First-principles data

Calculations on CrVO₄-III with DFT (PBEsol) (remark: not the ground state) yield a lattice parameter a of 5.533 Å, a unit cell dimension b of 8.222 Å, a unit cell dimension c of 5.998 Å, a density of 4.063 g cm⁻³, a mean nearest-neighbour (NN) spacing of 1.751 Å and a shortest O–neighbor distance in the first coordination shell of 1.664 Å. Measurements on it find a = 5.568, b = 8.208, c = 5.977 Å (diffraction, on the paper's own axes).